First-principles data

Crystal & Symmetry & System & observed & Method & Remark & Result \\
\hline
WMoS2Se2 & P-6m2 & - & WMoS2Se2 (alloy, P63/mmc): optical gap 1.74 eV (nanostructure, UV-Vis absorbance) & PBE0 & - & calculated minimum direct energy gap 1.668 eV \\
Al2Se3 (dialuminum triselenide) & I4_1md & - & Al2Se3 (wurtzite, P63mc): band gap 3.1 eV (298 K) & r2SCAN & - & calculated minimum direct energy gap 3.099 eV \\
InGaO3 & P6_1 & uniaxial strain ∥ [0001]: -1% & unstrained InGaO3 (β-Ga2O3 type, C2/m): band gap 3.3 eV (approximate) & HSE06 & - & calculated minimum direct energy gap 3.661 eV; strain energy per atom 0.418 meV per atom; axial stress under uniaxial loading (tensile positive) -0.790 GPa \\
CaAgSb & Pnma & +1.5% (001) biaxial strain, out-of-plane dimension fixed & - & r2SCAN+D4+SOC & doubtful: the gap is so narrow that the bands may be crossed or inverted & calculated minimum direct energy gap 0.512 eV \\
ZrFeRhTl & F-43m & - & - & HSE06 & doubtful & calculated minimum direct energy gap 0.320 eV \\
BaSn3O4 & P-62c & - & - & PBEsol+D3(BJ) & - & calculated minimum direct energy gap 1.772 eV \\
CF5NS2 & P-1 & +2% (100) biaxial strain, out-of-plane dimension fixed & - & HSE06+D3 & - & calculated minimum direct energy gap 4.831 eV \\
Mg4SnSiO8 & P3m1 & uniaxial strain ∥ [1-100]: +2% & - & PBEsol & - & calculated minimum direct energy gap 2.961 eV \\
Al7P2As3Sb2 & R3m & - & - & HSE06 & - & calculated minimum direct energy gap 1.317 eV \\
Ag2CO3 (disilver carbonate) & P2_1/m & uniaxial strain ∥ [001]: -1% & - & evGW@r2SCAN & - & calculated minimum direct energy gap 3.582 eV \\
Ca3MgO12 & C2 & - & - & PBEsol & - & calculated minimum direct energy gap 2.531 eV \\
CO2 (carbon dioxide) & Pbcn & - & - & RS-DDH & - & calculated minimum direct energy gap 11.67 eV \\
HgGeO3 & R-3c & - & - & HSE06 & - & calculated minimum direct energy gap 1.617 eV \\
rock-salt zinc monosulfide & Fm-3m & - & ZnS (cubic, F-43m): band gap 3.8 eV (single crystal) & HSE06 & - & calculated minimum direct energy gap 3.414 eV; total energy with respect to the P63mc structure 320.8 meV per atom \\
hexagonal yttrium sesquioxide & P-3m1 & uniaxial strain ∥ [1-100]: -1.2% & unstrained Y2O3 (Ia-3): band gap 5.5 eV & PBEsol0 & - & calculated minimum direct energy gap 6.686 eV \\
Ti2Sn2S5Se3 & P3m1 & fixed Hf2Sn2S5Se3 cell & - & PBE0-1/3 & - & calculated minimum direct energy gap 2.339 eV \\
Na3SbO4 (trisodium antimonate) & P-43n & - & - & HSE06 & - & calculated minimum direct energy gap 4.110 eV \\
Al8P5As3 & Amm2 & Amm2 order with 38% unlike pairs & - & HSE06 & - & calculated minimum direct energy gap 2.108 eV \\
F (elemental fluorine) & P2_1/c & - & - & evGW0@r2SCAN & - & calculated minimum direct energy gap 11.33 eV \\
C6H14Fe2N4O4S2 & P-1 & - & - & HSE06+D3 & - & calculated minimum direct energy gap 2.558 eV; harmonic average of the effective mass of holes over crystal directions 4.592 m₀ \\
InGa3SbAs3 & P3m1 & - & - & HSE06 & - & calculated minimum direct energy gap 0.331 eV \\
MgCdZnSe3 & Imm2 & - & - & M06-SX & - & calculated minimum direct energy gap 2.507 eV \\
double perovskite Cs2NaYbCl6 & - & - & - & SOGGA11-X & 4f levels left out & calculated minimum direct energy gap 8.405 eV \\
ScSbSe3 & P2_1/m & (001) biaxial strain, ε = +0.8% & - & HSE06+D3 & - & calculated minimum direct energy gap 1.527 eV; harmonic average of the effective mass of holes over crystal directions 0.626 m₀; strain energy per atom 0.928 meV per atom; average of the two in-plane principal stresses (tension taken as positive) 0.730 GPa \\